crystal & symmetry & system & expt. & functional & remark & result \\
\hline
BaCaZr2O6 & P4/mmm & - & - & DFT-PBE & - & calculated band gap 3.21 eV \\
Ti4SSe7 & - & nanosheet, on the lattice of Sn4SSe7 & - & hybrid DFT (HSE06) & - & electron affinity 5.07 eV \\
HfZrPdPtSi2 & #26 & - & - & DFT-PBEsol & - & lattice constant a 3.866 Å; lattice constant b 7.533 Å; lattice constant c 6.551 Å; density 10.92 g/cm³; mean distance to the nearest neighbour 2.553 Å; shortest distance from Pd to its first shell of neighbours 2.453 Å \\
wurtzite BP & - & at 5 GPa & BP (F-43m): smallest direct gap = 4.25 eV (film, photo- and electroreflectance) & GFN1-xTB (tight binding) & - & calculated smallest direct gap 2.604 eV \\
MnZn3 & #221 & - & - & DFT-PBEsol & not the ground state & net magnetic moment 0.60 μB/atom \\
Cd2Os2O7 & #227 & -3% uniaxial strain along [111] & - & DFT-PBEsol & - & volume 11.9 Å³/atom \\
RhCu3 & #65 & - & - & DFT-PBE & - & volume 12.6 Å³/atom \\
Mg2AsCl & R3m & -3% biaxial strain in the (0001) plane & - & DFT-PBEsol & - & lattice constant a 4.235 Å; lattice constant c 19.66 Å; density 2.593 g/cm³; mean distance to the nearest neighbour 2.499 Å; shortest distance from Cl to its first shell of neighbours 2.632 Å; longest distance from Cl to its first shell of neighbours 2.796 Å \\
La3Ti2AlO9 & P4/mmm & +1% biaxial strain in the (100) plane & - & DFT (LDA) & - & calculated band gap 0.00 eV \\
Sr2TiNbO6 & P4/mmm & -1.5% uniaxial strain along [100] & - & DFT-PBEsol & - & lattice constant c 7.948 Å; density 5.558 g/cm³; mean distance to the nearest neighbour 2.112 Å; shortest distance from Ti to its first shell of neighbours 1.950 Å; longest distance from Ti to its first shell of neighbours 1.986 Å; mean transverse strain 0.318 % \\
NbTiSiGe & #47 & at 10 GPa & - & DFT-PBE & - & density of states within about 0.2 eV of the Fermi level 0.580 states/eV per atom; mean Fermi velocity 4.727 10⁵ m/s \\
cubic Laves phase ZrW2 & - & -3.6% biaxial strain in the (001) plane, other dimensions held & - & DFT-PBE & - & lowest optical phonon at the zone centre (negative if imaginary) 134.9 cm⁻¹ \\
Nb2ZrPdSi4 & #6 & - & - & MS2 & - & calculated band gap 0.00 eV \\
rock salt YBi & - & - & - & DFT (r2SCAN) & - & volume 31.7 Å³/atom \\
GeSb2Se2Te2 & #166 & at 2 GPa & - & DFT-PBEsol & - & volume 25.2 Å³/atom \\
InAlSb2 & #160 & - & - & RPBE & - & formation energy -0.15 eV/atom \\
Ti3VO6 & #146 & - & - & DFT-PBEsol & - & net magnetic moment 0.10 μB/atom \\
Sn2SeTe3 & #44 & - & - & DFT-PBE & - & density of states within about 0.4 eV of the Fermi level 0.299 states/eV per atom \\
CsCNS & #62 & +3.6% shear strain between [010] and [001] & - & DFT-PBEsol & - & static dielectric constant 6.0 \\
NaCrS2 & #164 & - & - & DFT (r2SCAN) & - & net magnetic moment 0.75 μB/atom \\
La2NiSnO6 & P21/c & - & - & MACE-MPA-0 (machine-learned potential) & - & volume 13.2 Å³/atom \\
gamma-TiCu & - & - & formation enthalpy = -22.25 kJ/mol, or -0.1153 eV/atom (calorimetry) & DFT (LDA) & - & formation energy -0.16 eV/atom \\
Zn4Se3Te & #156 & - & - & DFT (r2SCAN) & - & density 5.375 g/cm³; mean distance to the nearest neighbour 2.475 Å; lattice constant a 4.082 Å; lattice constant c 13.40 Å; mean distance from the Zn site to its 4 nearest neighbours 2.506 Å \\
Ge & #63 & - & Ge (diamond, Fd-3m): highest zone-centre phonon = 300.7 cm⁻¹ (single crystal, 298 K, Raman scattering) & DFT-PBEsol & without LO-TO splitting & highest zone-center phonon frequency 303 cm-1 \\